Computed values

| Formula | Space group | System | measured | Theory | Remark | Result |
|---|---|---|---|---|---|---|
| LiMnTiO$_4$ (lithium manganese titanium oxide) | C2/c, monoclinic | - | - | DFT (PBE) | - | mass density 3.85 g cm⁻³; formation energy with respect to competing phases 23 meV per atom; cohesive energy 5.69 eV per atom |
| Al$_2$BO$_6$V | Pnma, orthorhombic | - | - | r²SCAN+U | - | B$_0$ 222 GPa |
| RbNbF$_6$ (rubidium niobium fluoride) | R-3m, rhombohedral | - | - | DFT (PBE) | - | mass density 3.26 g cm⁻³; formation energy with respect to competing phases -180 meV per atom; cohesive energy 5.02 eV per atom |
| Cs2AgBiBr6 | Fm-3m | - | band gap 2.19 eV (elpasolite (double perovskite), powder, indirect) | r²SCAN+rVV10 | - | calculated energy band gap 1.60 eV |
| CeCr$_3$Re$_4$O$_{12}$ (cerium chromium rhenium oxide) | Im-3, cubic | - | - | r²SCAN+U | - | mass density 9.15 g cm⁻³; D(E$_F$) 0.159 per eV per atom |
| AuBaFTe | Cmme, orthorhombic | - | - | r²SCAN+rVV10 | - | mass density 7.72 g cm⁻³; cohesive energy 4.49 eV per atom |
| SmLuO$_3$ (samarium lutetium oxide) | Pnma, orthorhombic | - | - | DFT (PBE) | - | atomic volume 13.2 Å³ per atom |
| CaIn2S4 | R-3m | - | CaIn2S4 (spinel, Fd-3m): density 4.1 g/cm³ | r2SCAN meta-GGA | - | mass density 3.60 g cm⁻³; formation energy with respect to competing phases 36 meV per atom; cohesive energy 3.89 eV per atom |
| Cs$_2$LiMnCl$_6$ (cesium lithium manganese chloride) | P4/mmm, tetragonal | - | - | r²SCAN+U+rVV10 | - | ΔE$_f$ -1.90 eV per atom |
| Na3Nb3O6(BO3)2 | Cc | gap: G0W0, wavelength: 589, thickness: 500 | - | r²SCAN with independent particles and G0W0's gap, where absorption reaches 1 per μm | by direct transitions alone, 0.09 eV above the indirect gap | optical absorption edge taken at α = 1 μm⁻¹ 5.23 eV |
| alpha-BrNTi | - | - | volume 18.26 Å³/atom (diffraction) | r²SCAN+rVV10 | - | atomic volume 18.2 Å³ per atom |
| Lu2O2Se | P-3m1 | - | - | vdW-DF-cx | - | mass density 9.54 g cm⁻³; formation energy with respect to competing phases -81 meV per atom |
| CoMoCl$_6$ (cobalt molybdenum chloride) | C2, monoclinic | - | - | r²SCAN+U | - | atomic volume 25.7 Å³ per atom |
| Sr$_2$LaOsO$_6$ (strontium lanthanum osmium oxide) | P2$_1$/c, monoclinic | - | - | r2SCAN meta-GGA | - | ΔE$_f$ -2.65 eV per atom |
| FeCoGaGe (iron cobalt gallium germanide) | F-43m, cubic | - | - | r2SCAN meta-GGA | - | ΔE$_f$ 0.05 eV per atom |
| intermetallic BaHg$_2$Sn$_2$ | I4/mmm, tetragonal | temperature: 300 | - | PET-MAD, anharmonic (SCPH), static frequency at 300 K, on a structure that the potential relaxed and DFT didn't | - | static SCPH frequency of the lowest zone-center optical mode at room temperature using an MLIP 30 1/cm |